Compound & Space group & Case & experimental value & Theory & Remark & Result \\
\hline
GaBP2 & No. 115 & - & - & r²SCAN & without LO-TO splitting & maximum zone-center phonon frequency (no LO-TO splitting) 680 cm-1 \\
gallium aluminum nitride (GaAlN2) & No. 160 & R3m order with 50% unlike pairs & - & GGA-PBEsol & - & atomic volume 11 A^3/atom \\
HfSeTe & - & nanosheet & - & HSE & - & theoretical electronic band gap 0.2 eV \\
hexagonal diamond (C) & - & - & C (diamond, Fd-3m): electron mass = 0.386 m_e (single crystal, conductivity, time-resolved cyclotron resonance) & GGA-PBE & - & conduction-band effective mass 0.38 m_e \\
ytterbium titanium tungsten oxide (YbTiWO6) & No. 99 & - & - & GGA-PBEsol & - & atomic volume 12 A^3/atom \\
lithium gold copper germanide (Li4Au3Cu3Ge2) & No. 8 & +3.6% biaxial strain in the (010) plane, other dimensions held & - & GGA-PBE & doubtful & E_strain 19.21 meV per atom \\
hafnium tungsten carbide (HfWC2) & No. 123 & on the lattice of HfTiC2 & - & GGA-PBE & - & elastic tensor component C13 107.4 GPa; elastic tensor component C33 651.6 GPa; elastic tensor component C44 172.8 GPa; ν (Hill average) 0.223; speed of sound (longitudinal, polycrystalline) 6.253 km/s; vt (polycrystal) 3.732 km/s \\
cadmium tin mercury selenide (CdSnHg2Se4) & No. 47 & - & - & GGA-PBEsol & - & maximum distance from Se to its first-shell neighbors 2.905 Å \\
barium hafnium tantalum oxide (Ba2HfTaO6) & No. 123 & - & - & r²SCAN & - & theoretical electronic band gap 0.0 eV \\
sinoite (Si2N2O) & - & - & - & GGA-PBE & - & theoretical minimum direct energy gap 5.309 eV \\
Mg-Bi compound Mg3Bi2 & No. 224 & - & Mg3Bi2 (hexagonal, P-3m1): density = 5.94 g/cm³ & GGA-PBE & - & ρ 5.098 g/cm³; mean nearest-neighbour distance 2.961 Å; a 6.839 Å; ⟨dNN⟩ (Mg site, 4-fold coordination) 2.961 Å \\
α-GaPO4 & - & +0.75% biaxial strain in the (0001) plane & unstrained GaPO4 (P3121): volume = 12.60 Å³/atom (173 K, diffraction) & GGA-PBE & - & atomic volume 14 A^3/atom \\
MoRe3 & I4/mmm & - & - & revPBE & - & DOS within ~0.2 eV of EF 0.791 states/eV per atom; Fermi-surface average of vF 7.048 10⁵ m/s \\
NiCu & Pm-3m & - & - & GGA-PBEsol & - & atomic volume 11 A^3/atom \\
titanium oxide (Ti2O3) & No. 166 & at 6 GPa & Ti2O3 (R-3c) at ambient pressure: density = 4.574 g/cm³ (X-ray) & GGA-PBE & - & ρ 2.774 g/cm³; mean nearest-neighbour distance 1.811 Å; shortest Ti–neighbor distance in the first coordination shell 1.811 Å; maximum distance from Ti to its first-shell neighbors 1.811 Å; ΔV/V0 -26.86 % \\
W-Mo compound W2Mo & No. 69 & +1.5% uniaxial strain along [010], other dimensions held & - & PET-MAD-S 1.6 (machine-learned potential) & - & E_strain 4.183 meV per atom; uniaxial stress (tension positive) 5.575 GPa \\
molybdenum telluride (MoTe2) & - & nanosheet & - & GGA-PBE & - & work function φ 4.5 eV \\
indium gallium antimonide (InGaSb2) & No. 156 & at 6 GPa & - & GGA-PBEsol & - & atomic volume 28 A^3/atom \\
Ta-Nb-Mo-Al compound TaNbMo2Al12 & No. 47 & -1.5% biaxial strain in the (001) plane & - & PET-OMat-S (machine-learned potential) & - & E_strain 6.260 meV per atom; half-trace of the in-plane stress tensor (compression negative) -4.467 GPa \\
Cs2SrGeI6 & P4/mmm & at 1.5 GPa & - & PET-OMat-S (machine-learned potential) & - & atomic volume 45 A^3/atom \\
AgRu3 & Pm-3m & - & - & GGA-PBEsol & - & atomic volume 14 A^3/atom \\
Au-Bi compound AuBi4 & No. 68 & on the lattice of AuSn4 & - & LDA & - & theoretical electronic band gap 0.0 eV \\
WMo5C6 & Amm2 & -1.5% uniaxial strain along [001] & - & GGA-PBEsol & - & a 5.632 Å; length of lattice vector b 2.912 Å; c 14.80 Å; ρ 10.06 g/cm³; mean nearest-neighbour distance 2.172 Å; shortest Mo–neighbor distance in the first coordination shell 2.170 Å \\
WMoSe4 & P-3m1 & at 6 GPa & - & TPSS & - & directional harmonic mean hole mass ⟨1/mh*⟩⁻¹ 0.767 m_e \\